Computed values

* LuSiGeNbO8 in #119, on the lattice of LaSiGeNbO8: DFT-LDA (remark: doubtful) electron effective mass m* 2.47 mₑ
* GeSb2S2Te2, ultrathin sheet, -1.6% biaxial strain in its plane: DFT-LDA electron effective mass m* 0.30 mₑ
* GaAl2P3 in #156, -1.6% biaxial strain in the (0001) plane: PBEsol+D3 electron effective mass m* 0.32 mₑ
* MgSiAs2 in #33: DFT-LDA electron effective mass m* 0.38 mₑ
* cubic CsGeBr3 in #221: r²SCAN electron effective mass m* 0.12 mₑ
* Cd2V2O7 in Fd-3m: TPSS electron effective mass m* 0.70 mₑ
* KAgSeO6 in #149, at 12 GPa: GGA-PBE (remark: doubtful) electron effective mass m* 2.23 mₑ
* fluorite-type PbF2, +2.4% biaxial strain in the (001) plane, other dimensions held: WC+SOC (remark: doubtful) electron effective mass m* 0.77 mₑ
* Ga3AlO6 in #8, +1.5% uniaxial strain along [001], other dimensions held: GGA-PBEsol electron effective mass m* 0.25 mₑ
* Cu8O3S in P-42m, -1% uniaxial strain along [110]: GGA-PBEsol electron effective mass m* 0.35 mₑ
* Sr2TiSnO6 in #25, at 2.5 GPa: DFT-LDA (remark: doubtful) electron effective mass m* 0.96 mₑ
* InAlN2 in #187, at 4 GPa: GGA-PBE electron effective mass m* 0.14 mₑ
* Mg2Cd2ZnHgTe6 in #5: DFT-LDA electron effective mass m* 0.08 mₑ
* ZrGeO4 in P-421m: GGA-PBEsol electron effective mass m* 0.75 mₑ
* 6H-ZnSe: r²SCAN electron effective mass m* 0.13 mₑ; vs measured: ZnSe (F-43m): electron mass = 0.13 m_e
* orthorhombic BaTiO3: GGA-PBEsol electron effective mass m* 0.70 mₑ; vs measured: BaTiO3 (P4mm): electron mass = 6.5 m_e (n-type)